Task: estimate the PBE+U result for BaMnF6 (Cmme, No. 67).
Answer: enthalpy of formation -2.96 eV atom⁻¹

Q: What does AM05 give for Ti3Co3GeSi2 (P-6, No. 174)?
A: The enthalpy of formation is -0.82 eV atom⁻¹.

Q: What does PBEsol give for Ni4Ag5Sn3 (P3m1, No. 156)?
A: The enthalpy of formation is 0.01 eV atom⁻¹.

Task: estimate the PBEsol result for ScP (P63/mmc, No. 194).
Answer: enthalpy of formation -1.50 eV atom⁻¹
Measurements on ScP (Fm-3m) find a formation enthalpy of -1.78 eV/atom (298 K, Knudsen effusion at 1767-2209 K).